Calculated properties

According to revPBE, a neutral lithium vacancy defect (14-fold site) in monoclinic LiH2N [C2, #5] (32-atom cell, from the pure elements) has an energy of formation of 3.09 eV.
At the DFT-PBEsol level, monoclinic K2TlBi3S6 [C2/m, #12] (remark: doubtful: it relaxed to a cell whose proportions differ from the given one's by over 8%) shows a conduction-band effective mass of 0.25 m_0.
At the DFT (LDA) level, an isolated sheet of monoclinic InSb2Se4Br [C2/m, #12] (2 layers) shows a computed minimum direct energy gap of 1.125 eV. When bulk InSb2Se4Br (C2/m) is measured, the band gap is 1.35 eV (UV-vis diffuse reflectance).
According to DFT-PBE, monoclinic PdPtCo2O4 [P2/m, #10] has a DOS within ~0.4 eV of E_F of 0.307 states/eV per atom.